First-principles data

| formula | symmetry | system | method | remark | result | measured |
|---|---|---|---|---|---|---|
| Pt2AgCu5 | #65 | (010) in-plane biaxial strain of +1.5% | SevenNet-l3i5 (machine-learned potential) | - | E_strain 2.927 meV/atom; direction-averaged in-plane stress σ_ip (positive for tension) 2.197 GPa | - |
| NaPbSi | #194 | - | r2SCAN meta-GGA | - | volume 23.4 Å³/atom | - |
| InAu7O4 | C2/m | - | DFT (PBE) | - | ΔH_f -0.05 eV atom⁻¹ | - |
| InGaO3 | #62 | - | r2SCAN meta-GGA | - | volume 10.6 Å³/atom | InGaO3 (P63/mmc): volume 11.42 Å³/atom (diffraction) |
| TaCrP8 | #5 | - | PET-OMat-S (machine-learned potential) | without LO-TO splitting | highest phonon wavenumber at q = 0 (without LO–TO splitting) 497 1/cm | - |
| D023 Pd3Tl | - | - | r2SCAN meta-GGA | - | theoretical VBM–CBM gap 0.00 eV | - |
| Al3InN4 | #215 | - | DFT (PBE) | without LO-TO splitting | highest phonon wavenumber at q = 0 (without LO–TO splitting) 664 1/cm | - |
| HfZr2TiO8 | I-42m | -1% biaxial strain in the (110) plane | HSE06 hybrid DFT | - | theoretical VBM–CBM gap 5.12 eV | - |
| Ga4TeSe2S | #160 | (0001) in-plane biaxial strain of +1.2% | PBE+D3(BJ) | - | volume 25.4 Å³/atom | - |
| molybdenum | - | - | DFT (PBEsol) | - | D(E) averaged from about 0.2 eV below to about 0.2 eV above E_F 0.622 states/eV per atom; average v_F 7.976 10⁵ m/s; Voigt–Reuss–Hill shear modulus 124.9 GPa; E_Hill 326.3 GPa; elastic tensor component C11 494.1 GPa; elastic tensor component C12 175.3 GPa | shear modulus 125.6 GPa, Young's modulus 324 GPa (wire), C11 441 GPa (cubic, single crystal, 298 K, adiabatic), C12 176 GPa (single crystal, 293 K, ultrasonic) |
| molybdenum ditelluride | - | nanosheet, in-plane uniaxial ε = +4.5%, ⊥ shortest lattice translation | DFT-LDA | - | E_strain 18.12 meV/atom; uniaxial stress as force per unit width (positive for tension) 3.565 N/m | - |
| GaAsP2S6 | #146 | - | DFT-LDA | - | harmonic mean of the directional hole effective masses 0.812 mₑ | - |
| CsCl-type CsAu | Pm-3m | +2% uniaxial strain along [110] | PET-OMAD-S (machine-learned potential) | - | volume 36.3 Å³/atom | unstrained CsAu (Pm-3m): volume 38.60 Å³/atom (293 K, diffraction) |
| Ga2InN3 | #146 | - | r2SCAN meta-GGA | - | theoretical VBM–CBM gap 1.19 eV | - |
| AgBr | Fm-3m | - | PBE+rVV10L | without LO-TO splitting | highest phonon wavenumber at q = 0 (without LO–TO splitting) 82 1/cm | highest zone-centre phonon 79 cm⁻¹ (290 K, far-infrared reflection) |
| MnCoP | Pnma | - | DFT (PBE) | - | volume 11.3 Å³/atom | volume 11.64 Å³/atom (diffraction) |
| V6CN2 | #149 | - | SevenNet-0 (machine-learned potential) | - | lowest zone-center optical phonon frequency (negative if imaginary) 108.4 1/cm | - |
| TiCo6Ge3Si3 | #156 | - | RPBE | - | theoretical VBM–CBM gap 0.00 eV | - |
| rhenium ditelluride | #160 | - | DFT (PBE) | - | D(E) averaged from about 0.2 eV below to about 0.2 eV above E_F 0.843 states/eV per atom; average v_F 2.417 10⁵ m/s | - |
| GeSi2O6 | C222 | -1% biaxial strain in the (001) plane | rigid-ion Morse (force field) | - | volume 14.8 Å³/atom | - |
| calcite-type chromium borate | - | - | DFT (PBEsol) | - | max. atomic spin moment m_s 2.407 μB | - |
| yttrium niobate | #14 | - | PET-OMat-S (machine-learned potential) | - | Voigt–Reuss–Hill shear modulus 79.75 GPa; E_Hill 206.5 GPa | - |
| Bi2TeO6 | #64 | - | HSE06@PBE | - | theoretical smallest direct gap 2.559 eV | - |
| 8H-zinc sulfide | - | - | HSE06@PBE | - | theoretical smallest direct gap 3.344 eV | band gap 3.83 eV (8H) |